GGA-PBE run on MoP (P63/mmc, no. 194), from an initial WZ structure finished: average DOS within approximately ±0.2 eV of the Fermi level = 1.013 states/eV per atom, Fermi velocity averaged over the Fermi surface = 3.733 10⁵ m/s, energy per atom referenced to the WC-type structure = 597.9 meV atom⁻¹
MACE-MPA-0+D3(BJ) (machine-learned potential) run on wurtzite AlAs, (0001)-plane biaxial strain: -1.5% finished: volume per atom = 22.4 Å³ per atom [experiment: unstrained AlAs (F-43m): volume 22.67 Å³/atom (diffraction)]
GGA-PBE run on Pb3Zr2TiO9 (Pm), +1.6% biaxial strain in the (010) plane finished: volume per atom = 14.8 Å³ per atom
MACE-MPA-0+D3(BJ) (machine-learned potential) run on CuGaBr4 (P2/m) finished: ΔE_f = -0.81 eV atom⁻¹